{"formula": "ordered Al2Mg0.5Zn0.5O4", "sg": "F-43m", "case": "ε_biax = +2% in the (111) plane", "xc": "GGA-PBE", "average volume per atom [Å³/atom]": 10}
{"formula": "tetragonal CsPb2Cl5", "sg": "I4/mcm", "case": "at 1 GPa", "xc": "GGA-PBE", "average volume per atom [Å³/atom]": 29, "lab value": "CsPb2Cl5 (I4/mcm) at ambient pressure: volume 30.19 Å³/atom (223 K, diffraction)"}
{"formula": "strontium titanate (SrTiO3)", "sg": "Amm2", "case": "under uniaxial strain of +0.8% in the [100] direction", "xc": "r²SCAN", "average volume per atom [Å³/atom]": 12, "lab value": "unstrained SrTiO3 (Pm-3m): volume 11.91 Å³/atom (diffraction)"}
{"formula": "CsRbPdIBr5", "sg": "Imm2", "xc": "PET-OMat-S (machine-learned potential)", "average volume per atom [Å³/atom]": 37}
{"formula": "PbBi2HfO6", "sg": "R32", "case": "at 6 GPa", "xc": "r²SCAN", "average volume per atom [Å³/atom]": 15}
{"formula": "calcite-type magnesium carbonate", "xc": "PBEsol+D3", "average volume per atom [Å³/atom]": 9, "lab value": "volume 9.30 Å³/atom (diffraction)"}
{"formula": "ordered Sn0.25Si0.75C", "sg": "P3m1", "case": "ε_biax = +3% in the (0001) plane", "xc": "PET-OMAD-S (machine-learned potential)", "average volume per atom [Å³/atom]": 12}
{"formula": "ZrTi4Nb3N8", "sg": "R3m", "case": "at 5 gigapascals", "xc": "PET-OMAD-S (machine-learned potential)", "average volume per atom [Å³/atom]": 10}
{"formula": "LuYAl2O6", "sg": "R32", "xc": "PET-MAD-S 1.6+D3(BJ) (machine-learned potential)", "average volume per atom [Å³/atom]": 10}
{"formula": "Fe3Co4", "sg": "R-3m", "case": "under uniaxial strain of +1.6% in the [11-20] direction", "xc": "DFT-LDA", "average volume per atom [Å³/atom]": 10}
{"formula": "matlockite (PbFCl)", "sg": "P4/nmm", "case": "under uniaxial strain of -4.5% in the [001] direction", "xc": "GGA-PBE", "average volume per atom [Å³/atom]": 21, "lab value": "unstrained PbFCl (P4/nmm): volume 20.32 Å³/atom (diffraction)"}
{"formula": "CdIn2SiO6", "sg": "P-6m2", "xc": "r2SCAN+D3(BJ)", "average volume per atom [Å³/atom]": 13}